First-principles data

crystal & symmetry & observed & method & shear modulus G [GPa] & elastic modulus [GPa] & Poisson's ratio & crystal density [g/cm³] & K [GPa] & A^U \\
\hline
MgAs2O4 & P42/mbc & - & r2SCAN meta-GGA & 31.4 & 80.9 & 0.29 & 4.04 & 62.4 & 4.8 \\
Ca$_2$Ni$_6$GeC & R$\bar{3}$m & - & r2SCAN meta-GGA & 56.4 & 148 & 0.31 & 6.18 & 132 & 0.39 \\
ScZr2Au & P4mm & - & r2SCAN meta-GGA & 42.2 & 110 & 0.31 & 8.13 & 96.5 & 1.1 \\
Fe$_2$ScF$_9$ & P$\bar{3}$m1 & - & r2SCAN+U & 48.8 & 127 & 0.30 & 3.02 & 109 & 3.9 \\
Co$_3$GaC & Pm$\bar{3}$m & - & r2SCAN meta-GGA & 110 & 282 & 0.29 & 8.29 & 220 & 0.34 \\
Ti$_2$WPt & P4/mmm & - & r2SCAN meta-GGA & 64.7 & 176 & 0.36 & 12.6 & 207 & 0.76 \\
BaNi$_2$F$_6$ & P$\bar{3}$1m & - & r2SCAN+U & 23.8 & 64.4 & 0.35 & 4.48 & 71.7 & 1.4 \\
TiNbAl2 & P4/mmm & - & r2SCAN meta-GGA & 71.7 & 184 & 0.28 & 4.97 & 138 & 2.8 \\
Hf$_6$FeTe$_2$ & P$\bar{6}$2m & - & r2SCAN meta-GGA & 69.4 & 176 & 0.27 & 12.5 & 127 & 0.18 \\
Sc$_3$Zn$_2$Al & Cmmm & - & r2SCAN meta-GGA & 44.0 & 112 & 0.27 & 4.32 & 81.4 & 4.0 \\
LaAsO & P21/m & - & r2SCAN meta-GGA & 21.1 & 54.9 & 0.30 & 6.14 & 24.6 & 13 \\
MgAuF$_6$ & R$\bar{3}$ & - & r2SCAN meta-GGA & 25.3 & 60.9 & 0.20 & 5.48 & 31.4 & 3.3 \\
B2 YAg & - & bulk modulus 70.1 GPa (single crystal, from measured single-crystal elastic constants) & r2SCAN meta-GGA & 30.5 & 80.2 & 0.32 & 6.86 & 72.5 & 0.12 \\
YAg3Sc2Te6 & C2/m & - & r2SCAN+rVV10 & 18.4 & 49.9 & 0.35 & 6.45 & 57.0 & 1.1 \\
InGeSbO$_6$ & P4$_2$nm & - & r2SCAN meta-GGA & 104 & 268 & 0.29 & 6.69 & 209 & 1.4 \\
SrSnF6 & P312 & - & r2SCAN meta-GGA & 11.4 & 29.8 & 0.31 & 3.89 & 22.4 & 14 \\